## ilmenite-type CaSnO3
MACE-MPA-0 (machine-learned potential) results
volume: 14 Å³ per atom
experimental value: volume = 13.29 Å³/atom (diffraction)

## MgZn3O4 in Amm2
DFT (LDA) results
volume: 12 Å³ per atom